Simulation summary

DFT-r2SCAN gives Hf6NiGe2 (space group P-62m) (-1% uniaxial strain along [0001]) a ⟨ε⊥⟩ of 0.343 %.
TASK predicts that NaGaSe₂ (space group I-42d, No. 122) has a direction-averaged hole mass mh (harmonic mean) of 0.697 m0.
In experiments on unstrained NbCo2 (Fd-3m), the volume is 12.95 Å³/atom (diffraction). r²SCAN-L gives C15 NbCo₂ (space group Fd-3m, No. 227) (+3% uniaxial strain along [111]) a volume per atom of 12.7 Å3/atom.
mBJ predicts that ordered Sn₀.₅Ge₀.₅ (space group P6₃mc, No. 186) has a computed bandgap of 0.00 eV.
As measured, TeO2 (alpha-TeO2 (paratellurite), P41212) has a smallest direct gap of 3.79 eV (powder, diffuse reflectance spectroscopy). DFT-HSE06 predicts that TeO₂ (space group C2, No. 5) has a computed minimum direct band gap of 3.883 eV.
RPA@r²SCAN gives GaVO₄ (space group Cmcm, No. 63) an enthalpy of formation of -2.22 eV/atom.
OFR2 predicts that IrTaO₄ (space group I4₁md, No. 109) has a direction-averaged hole mass mh (harmonic mean) of 1.202 m0.
DFT-HSE06 predicts that La₆IrO₁₂ (space group R-3, No. 148) (+2.4% uniaxial strain along [0001]) has a volume per atom of 16.1 Å3/atom.
DFT-r2SCAN predicts that Sc₆Ni₂PdZn₃ (space group Cmmm, No. 65) has a volume per atom of 17.4 Å3/atom.
DFT-r2SCAN gives Lu2Sn2O7 (space group Fd-3m) an enthalpy of formation of -2.80 eV/atom.
DFT-r2SCAN predicts that SrCaMgPAs (space group Cmc2₁, No. 36) (at 1 GPa) has a computed minimum direct band gap of 1.669 eV.
PET-OMat-S (machine-learned potential) gives ordered Sc₀.₂₅In₀.₂₅Al₀.₅N (space group R3m, No. 160) (+0.5% biaxial strain in the (0001) plane) a total energy per atom referenced to zero strain of 0.766 meV per atom and an avg. in-plane stress (+ = tension) of 2.415 GPa.
DFT-PBEsol predicts that Ba4P2O (space group Cmce) (+1% biaxial strain in the (001) plane) (remark: without LO-TO splitting) has a maximum zone-center phonon frequency (no LO-TO splitting) of 384 cm^-1.
r²SCAN+D3(BJ)-ATM predicts that Y₆Zn₃AlGa₂ (space group Immm, No. 71) has a volume per atom of 22.5 Å3/atom.
r²SCAN+SOC gives BaPt4Cd (space group F-43m) (on the lattice of BaPt4In) an average DOS within approximately ±0.2 eV of the Fermi level of 0.747 states/eV per atom.
DFT-r2SCAN gives TiWCoPt (space group Pmmm) an average DOS within approximately ±0.4 eV of the Fermi level of 0.812 states/eV per atom.
DFT-HSE06 predicts that BaAs (space group P-6m2, No. 187) has a computed bandgap of 0.86 eV.
DSH predicts that K3InBr4 (space group I4/mmm) (+3.6% biaxial strain in the (001) plane, other dimensions held) has a computed minimum direct band gap of 4.723 eV.
DFT-HSE06 gives SrZrPd₂ (space group P4/mmm, No. 123) (remark: without LO-TO splitting) a maximum zone-center phonon frequency (no LO-TO splitting) of 175 cm^-1.
r²SCAN+D3(BJ)-ATM predicts that ordered BaZr₀.₅Ti₀.₅O₃ (space group Fm-3m, No. 225) has a static relative permittivity of 105.2.
HSE03 predicts that TiTa₃Zr₂N₆ (space group R32, No. 155) has a computed bandgap of 0.00 eV.
DFT-r2SCAN predicts that CaLa2TiO6 (space group R3) (remark: doubtful) has a direction-averaged hole mass mh (harmonic mean) of 1.904 m0, a shear modulus (VRH average) of 52.16 GPa, a polycrystalline Young's modulus (Hill) of 137.9 GPa, a C11 of 241.6 GPa and a C12 of 100.0 GPa.
GW (G₀W₀@PBE) gives thortveitite (Sc2Si2O7) (space group C2/m) a computed minimum direct band gap of 7.359 eV.
DFT-PBEsol gives SrPd₂In (space group P6₃/mmc, No. 194) (+1% uniaxial strain along [11-20]) a lowest zone-centre optic mode frequency (negative when imaginary) of 37.90 cm^-1.